{"compound": "Na₂BeSiO₄", "space_group": "No. 8", "method": "r²SCAN", "enthalpy of formation [eV atom⁻¹]": -2.62}
{"compound": "half-Heusler MgPdSb", "method": "PBE", "total magnetic moment per atom [μB/atom]": 0.00}
{"compound": "Ca3Hg2I6", "space_group": "R-3m", "method": "optB86b-vdW", "density ρ [g/cm³]": 4.88, "E_compound − E_competing phases [meV atom⁻¹]": 38}
{"compound": "sodium germanide (NaGe)", "space_group": "No. 63", "method": "PBEsol", "ρ(300 K) [uOhm cm]": 20.6}
{"compound": "NaSbO2", "space_group": "C2/c", "method": "G0W0@r²SCAN (with r²SCAN's spin-orbit coupling added)", "calculated lowest direct energy gap at the G0W0 level including spin–orbit interaction [eV]": 2.98, "calculated minimum direct gap minus fundamental gap from G0W0 with spin-orbit coupling [eV]": 0.04}
{"compound": "NaCu₃Se₂", "space_group": "No. 12", "method": "r²SCAN", "total magnetic moment per atom [μB/atom]": 0.00}
{"compound": "Li₅InB₄", "space_group": "No. 10", "method": "isotropic Eliashberg theory in PBEsol", "T_c (isotropic Migdal–Eliashberg) [K]": 1.5}
{"compound": "Ag4CuI4Br", "space_group": "I-4", "method": "r²SCAN+rVV10", "pressure dependence of the mean index of refraction d⟨n⟩/dP [10⁻³ per GPa]": 18.97, "largest stress-optical coefficient [per TPa]": 166.1, "maximum M_2 (longitudinal acoustic mode) [10⁻¹⁵ s³/kg]": 49.33, "maximum Brillouin figure of merit n⁷p²/(ρv) [10⁻⁹ m² s/kg]": 849.5}
{"compound": "ordered Na₀.₅Li₀.₅AsSe₂", "space_group": "No. 7", "method": "r²SCAN", "r2SCAN-calculated ε_inf": 8.09}
{"compound": "CaI₃(SCN)", "space_group": "No. 31", "method": "r²SCAN, of the electrons alone", "optical birefringence": 1.811, "index of refraction": 2.554}
{"compound": "Ca₄MgTi₂N₆", "space_group": "No. 12", "method": "r²SCAN", "calculated minimum direct energy gap [eV]": 2.46}
{"compound": "Na2PdPt", "space_group": "P-6m2", "method": "the learned potential PET-MAD, at its own relaxed structure and not DFT's", "volume after relaxation with a machine learning potential [Å^3/atom]": 16.82, "formation energy ΔE_f with structures relaxed and evaluated by a machine-learned interatomic potential [eV atom⁻¹]": -0.146, "energy relative to competing phases from a machine-learning potential at its own optimized geometries [meV atom⁻¹]": 87}
{"compound": "BaCoSi₂O₆", "space_group": "No. 47", "method": "r²SCAN+U", "density ρ [g/cm³]": 5.51, "E_compound − E_competing phases [meV atom⁻¹]": 567}
{"compound": "ZrBeSi", "space_group": "No. 194", "method": "r²SCAN+rVV10", "enthalpy of formation [eV atom⁻¹]": -0.80}
{"compound": "stannous fluoride (SnF₂)", "space_group": "No. 113", "method": "r²SCAN", "total magnetic moment per atom [μB/atom]": 0.00}
{"compound": "ZnSc₂Se₄", "space_group": "No. 62", "system": "gap: G0W0, wavelength: 589, thickness: 500", "method": "r²SCAN with independent particles and G0W0's gap, at 589 nm", "n at 589 nm (for ħω < direct E_g)": 2.85, "Δn at 589 nm (for hν < direct E_g)": 0.008}
{"compound": "TlSbO3", "space_group": "R-3", "method": "G0W0 with spin-orbit coupling", "calculated bandgap [eV]": 4.44}
{"compound": "cadmium sulfide (CdS)", "space_group": "No. 223", "method": "r²SCAN", "highest hole effective mass in any crystal direction [m_0]": 0.78, "VB1–VB2 splitting at the VBM [eV]": 0.00, "min[E_CB2(k) − E_CB1(k)] for k near the CBM [eV]": 1.93, "minimum VB1–VB2 splitting over states near the VBM [eV]": 0.00, "expt.": "CdS (P63mc): hole mass 0.8 m_e (300 K)"}
{"compound": "Sc₂HfN", "space_group": "No. 194", "method": "PBEsol", "resistivity of a square wire of width 8 nm at 300 K [uOhm cm]": 117.0}
{"compound": "KCaPt₂P₂", "space_group": "No. 44", "method": "r²SCAN", "atomic volume [Å^3/atom]": 20.6}
{"compound": "Sn₃SeS₂", "space_group": "No. 198", "method": "r²SCAN", "high-frequency dielectric constant": 10.16, "min. optical phonon freq. (Γ point) [cm⁻¹]": 42, "highest Γ-point phonon frequency including LO–TO splitting [cm⁻¹]": 285}
{"compound": "BiOF", "space_group": "R-3m", "method": "r²SCAN", "atomic volume [Å^3/atom]": 15.5, "expt.": "BiOF (P4/nmm): volume 14.57 Å³/atom (diffraction)"}
{"compound": "Lu₂IrSiTe", "space_group": "No. 160", "method": "r²SCAN", "current spin polarization (I_maj − I_min)/(I_maj + I_min) [%]": 0.0, "ħω_p (minimum over directions) [eV]": 0.69, "largest plasma energy ħω_p along any direction [eV]": 4.14, "resistivity × mean free path (ρλ) [10⁻¹⁶ Ω m²]": 24.0, "resistivity–mean free path product along the most favorable axis [10⁻¹⁶ Ω m²]": 16.3, "product of bulk resistivity and mean free path along the least favourable axis [10⁻¹⁶ Ω m²]": 402.1}
{"compound": "KLi2PS4", "space_group": "I-42m", "method": "r²SCAN", "total magnetic moment per atom [μB/atom]": 0.00}
{"compound": "vulcanite (copper monotelluride)", "space_group": "No. 59", "method": "PBEsol", "density ρ [g/cm³]": 7.21, "density of states at the Fermi energy [per eV per atom]": 0.36, "expt.": "density 7.1 g/cm³"}
{"compound": "GeSi₂C₃", "space_group": "No. 36", "method": "HSE06", "calculated minimum direct energy gap [eV]": 3.24}
{"compound": "Ti₃SnC", "space_group": "No. 221", "method": "r²SCAN+rVV10", "total magnetic moment per atom [μB/atom]": 0.00}
{"compound": "TlPaOCl₄", "space_group": "No. 12", "method": "DD-RSH-CAM with spin-orbit coupling", "calculated minimum direct energy gap less the fundamental gap with the dielectric-dependent range-separated hybrid DD-RSH-CAM [eV]": 0.07}
{"compound": "LiSrF3", "space_group": "Pm-3m", "method": "r²SCAN", "density ρ [g/cm³]": 4.53, "E_compound − E_competing phases [meV atom⁻¹]": 43, "cohesive energy [eV atom⁻¹]": 4.97}
{"compound": "Nb₂GeB₂", "space_group": "No. 187", "method": "r²SCAN", "total magnetic moment per atom [μB/atom]": 0.00}
{"compound": "Ir₃Be₂Si", "space_group": "No. 164", "method": "linear response in r²SCAN", "λ": 0.13}
{"compound": "Ti₂ZnC MAX phase", "method": "r²SCAN", "enthalpy of formation [eV atom⁻¹]": -0.62}